Within r²SCAN, BaIn2O4 (#166) is found to have an atomic volume of 17.3 Å³/atom. Experiment gives BaIn2O4 (P21/c) a volume of 14.68 Å³/atom (diffraction).